α-NaFeO2-type potassium bismuth disulfide(10-10) surface, 6.0 Å thick film
functional: PBE+D3
E_vac − E_F: 2.7 eV

Ru, (10-10) film, about 12 Å thick, with Fe for the outermost Ru
functional: DFT (r2SCAN)
total magnetic moment per atom: 0.6 μB per atom

Sc3RuIr2P3 in Amm2
functional: DFT-PBEsol
DOS within ~0.4 eV of E_F: 0.469 states/eV per atom

Hf7ZrCN7 in P1, No. 1, neutral N vacancy defect (site 6 of 7), 32-atom simulation cell
functional: DFT-PBE
DOS within ~0.4 eV of E_F: 0.252 states/eV per atom

orthorhombic PdSe2 in Pbca, (100) surface, 15.8 Å film
functional: DFT-PBE
surface energy: 0.2 J m⁻²

Hf2Zr3VN6 in C2, No. 5
functional: DFT-PBEsol
lattice parameter a: 5.481 Å
lattice parameter b: 9.512 Å
c lattice constant: 5.457 Å

Mg2PCl(11-20) surface in P-6m2, No. 187, 13.4 Å thick film
functional: HSE06@PBE
CBM depth below vacuum: 3.1 eV

ScNbS2Se2 in P3m1, No. 156, neutral S interstitial, 24-atom simulation cell
functional: DFT (LDA)
DOS within ~0.4 eV of E_F: 0.361 states/eV per atom

In2Ga4P3As3 in Cm
functional: PET-OMat-S (machine-learned potential)
polycrystalline longitudinal sound velocity: 4.811 km/s
polycrystalline shear wave velocity: 2.772 km/s
θ_D from elastic constants: 317.5 K

W3Ge2Si4(100) surface in C2/m, No. 12, 5.9 Å thick film
functional: DFT-PBE
DOS within ~0.2 eV of E_F: 0.430 states/eV per atom

Ga3PAsSb in P3m1, No. 156, substitutional Si impurity at the Ga site (next to 1 As and 3 P), substituted fraction x = 1/12
functional: revPBE
remark: doubtful
net spin magnetization integrated over the cell: 0.333 μ_B
largest single-site spin moment (m_max): 0.038 μ_B

ReCoP in Pnma, No. 62
functional: DFT-PBE
mean atomic volume: 12 A^3/atom

Nb4AsP3 in Pmm2, No. 25
functional: DFT-PBE
DOS within ~0.4 eV of E_F: 0.285 states/eV per atom

NbGeCSi(11-20) surface in P3m1, No. 156, 7.3 Å thick film
functional: PW91
remark: doubtful: it includes the strain energy of another functional's geometry
surface energy: 1.0 J m⁻²

AlFe3Co2Ni2 in I4mm, No. 107
functional: DFT-PBEsol
mass density: 8.030 g/cm³
⟨d_NN⟩: 2.422 Å
lattice parameter a: 4.033 Å
c lattice constant: 10.93 Å
average distance from Fe to its 14 nearest neighbors: 2.595 Å
average distance from Al to its 14 nearest neighbors: 2.601 Å

TaMoSe4 in Cm, No. 8
functional: r2SCAN+rVV10
mean atomic volume: 21 A^3/atom

MoSeTe in P-6m2, No. 187, substitutional As impurity at the Se site, substituted fraction x = 1/8
functional: HSEsol
remark: doubtful
net spin magnetization integrated over the cell: 0.000 μ_B
largest single-site spin moment (m_max): 0.000 μ_B

BiSbSTe2, 2D form
functional: DFT (r2SCAN)
⟨d_NN⟩: 2.961 Å
out-of-plane distance between the outermost atoms: 6.979 Å
lattice parameter a: 4.214 Å
lattice parameter b: 7.322 Å
average distance from S to its 6 nearest neighbors: 2.979 Å

tungsten disulphide, 2D form, +1.2% in-plane biaxial strain
functional: DFT-PBE
ionization potential: 5.7 eV

2H-aluminium nitride(10-10) surface, 10.8 Å thick film
functional: LAK
ionization potential: 5.9 eV
experiment: AlN (P63mc): ionisation energy 9.5 eV (air-exposed epitaxial film, unchanged after sputter and anneal, synchrotron ARUPS)

MgAg in R-3m
functional: PET-OMat-S (machine-learned potential)
ΔH_f: -0.1 eV atom⁻¹
experiment: MgAg (Pm-3m): formation enthalpy -36.9 kJ/mol (at 273 K, by solution calorimetry)

Tl4Se3S in Fmm2, No. 42
functional: optB86b-vdW
remark: doubtful: the gap is so narrow that the bands may be inverted
electron effective mass: 0.22 m0

Ga5Al3Se8 in P3m1, No. 156
functional: PBE+D3(BJ)
lattice parameter a: 3.756 Å
c lattice constant: 32.05 Å

1T-hafnium disulphide in P-3m1, No. 164, 2D form, 5-layer
functional: PBE+D3(BJ)
CBM depth below vacuum: 5.2 eV

HfZrTi2O8 in P2, No. 3
functional: DFT-PBE
average distance from Hf to its 6 nearest neighbors: 2.076 Å
average distance from Zr to its 6 nearest neighbors: 2.094 Å

Ta2VC3(010) surface in C2/c, No. 15, 13.9 Å thick film
functional: DFT-PBEsol
surface energy: 3.4 J m⁻²

Sb2Te3 in R-3m, sheet, 3 layers
functional: hybrid DFT (HSE06)
calculated minimum direct band gap: 0.435 eV

FeNiB2(010) surface in Pmn2_1, No. 31, 10.2 Å thick film
functional: DFT-PBEsol
remark: doubtful
E_vac − E_F: 4.5 eV

Cd2P3I(001) surface in C2/c, No. 15, 14.7 Å thick film
functional: PBE+D3(BJ)
E_vac − E_F: 4.9 eV

B2 nickel monoaluminide, substitutional Si impurity at the Al site, substituted fraction x = 1/16
functional: DFT-PBE
DOS within ~0.4 eV of E_F: 0.417 states/eV per atom

BeZn3S3Se in P3m1, neutral Se-on-S antisite (site 2 of 3), 32-atom cell
functional: hybrid DFT (HSE06)
calculated widest DOS gap near the Fermi level E_F: 3.239 eV
calculated energy separation between the highest filled and lowest empty states: 3.239 eV

rutile-type ZrO2 in P42/mnm, (100) surface, 12.3 Å film
functional: HSE06@PBE
calculated minimum direct band gap: 5.627 eV
experiment: bulk ZrO2 (monoclinic, P21/c): smallest direct gap 5.3 eV (electron energy loss spectroscopy)